{"formula": "Li2CdPb", "sg": "Fm-3m", "xc": "DFT (r2SCAN)", "remark": "doubtful", "electronic density of states near the Fermi level (within about 0.4 eV) [states/eV per atom]": 0.271}
{"formula": "Pb₂Sn₂SeS₃", "sg": "Fmm2", "xc": "hybrid DFT (HSE06)", "calculated bandgap energy [eV]": 0.00}
{"formula": "Ni₂Cu₃ (110) surface", "sg": "I4/mmm", "case": "d_slab = 7.0 Å", "xc": "DFT (r2SCAN)", "E_vac − EF [eV]": 4.78}
{"formula": "PbSi2N4", "sg": "I-42d", "case": "Sb substituting for Pb, 1 in 4", "xc": "DFT (PBE)", "a-axis length [Å]": 6.919, "unit-cell edge length c [Å]": 7.027, "average bond length at the dopant site (4 nearest neighbors) [Å]": 2.011, "atomic volume change ΔΩ/Ω0 [%]": -0.265}
{"formula": "WReSe₄", "sg": "Cm", "case": "two-dimensional crystal, layer number N = 1", "xc": "optB88-vdW", "calculated bandgap energy [eV]": 0.00}
{"formula": "ordered Mg₀.₅Cd₀.₅Cl₂", "sg": "C2/m", "case": "two-dimensional crystal, layer number N = 1", "xc": "PBEsol+D3", "calculated bandgap energy [eV]": 4.41}
{"formula": "In₄GaAs₂Bi₃ (100) surface", "sg": "I-4m2", "case": "d_slab = 6.9 Å", "xc": "DFT-LDA", "E_vac − EF [eV]": 4.49}
{"formula": "ordered Cd₀.₅Zn₀.₅Sb₂ (110) surface", "sg": "F222", "case": "d_slab = 6.9 Å", "xc": "PET-OMat-S (machine-learned potential)", "surface energy σ [J/m²]": 0.37}
{"formula": "InGaAsBi (11-20) surface", "sg": "R3m", "case": "d_slab = 6.6 Å", "xc": "DFT (PBEsol)", "electron affinity (EA) [eV]": 4.43}
{"formula": "In3P2Sb", "sg": "Imm2", "case": "(010) surface, 19.3 Å film", "xc": "DFT (PBE)", "ionization energy [eV]": 4.58}
{"formula": "SnSi₂CGe₂", "sg": "P3m1", "case": "N at the C position, substitution level 1/4", "xc": "r2SCAN+D3(BJ)", "remark": "doubtful: it includes the strain energy of another functional's geometry", "substitutional energy [eV]": -0.72}
{"formula": "Heusler Ni₂MnSn (110) surface", "sg": "Fm-3m", "case": "d_slab = 8.4 Å", "xc": "r2SCAN+rVV10", "magnetization M [μ_B/atom]": 1.15}
{"formula": "C54 TiGe2", "sg": "Fddd", "xc": "DFT (PBE)", "volume per atom [Å^3/atom]": 16.1, "measured": "volume 15.97 Å³/atom (diffraction)"}
{"formula": "LuAl₃O₆", "sg": "Cm", "xc": "HSE06@PBE", "calculated bandgap energy [eV]": 5.87}
{"formula": "ZrSi₅N₈", "sg": "I-4", "xc": "DFT-LDA", "a-axis length [Å]": 6.658, "unit-cell edge length c [Å]": 6.550}
{"formula": "NbWS₂Se₂", "sg": "P-6m2", "case": "Bi at the W position, substitution level 1/4", "xc": "TPSS", "electronic density of states near the Fermi level (within about 0.4 eV) [states/eV per atom]": 0.508}
{"formula": "ordered Sn₀.₅Ge₀.₂₅Si₀.₂₅", "sg": "P3m1", "case": "neutral Sn-site vacancy (next to 1 Ge and 3 Si), 32-atom cell, chemical potentials of the pure elements", "xc": "RPBE", "remark": "doubtful: it includes the strain energy of another functional's geometry", "E_f [eV]": 1.53}
{"formula": "YNi4B", "sg": "P6/mmm", "xc": "TPSS", "remark": "doubtful: it includes the strain energy of another functional's geometry", "formation energy [eV atom⁻¹]": -0.47}
{"formula": "Li₃NbTe₂S₂", "sg": "Cmm2", "xc": "DFT (PBE)", "formation energy [eV atom⁻¹]": -0.97}
{"formula": "Ni2GaAl2", "sg": "P3m1", "case": "(11-20) surface, 6.0 Å film", "xc": "DFT (PBEsol)", "average nearest-neighbour interatomic distance [Å]": 2.391, "film thickness t from the outermost nuclear positions [Å]": 4.105, "min. internuclear distance [Å]": 2.338}
{"formula": "GeCrTe₃", "sg": "R-3", "case": "two-dimensional crystal, 2-layer stack", "xc": "r2SCAN+D3(BJ)", "electron affinity (EA) [eV]": 4.55}
{"formula": "Hf₂ZrS₂Se₄", "sg": "Cm", "xc": "DFT-LDA", "remark": "doubtful", "electron band mass [m0]": 0.50}
{"formula": "ordered MoSe₀.₅Te₁.₅", "sg": "P3m1", "case": "neutral Te-site vacancy (site 1 of 3), 24-atom cell, chemical potentials of the pure elements", "xc": "MACE-MPA-0 (machine-learned potential)", "remark": "doubtful: it includes the strain energy of another functional's geometry", "E_f [eV]": 2.05}
{"formula": "BaAl₄ (100) surface", "sg": "I4/mmm", "case": "d_slab = 13.7 Å", "xc": "DFT (r2SCAN)", "calculated bandgap energy [eV]": 0.00}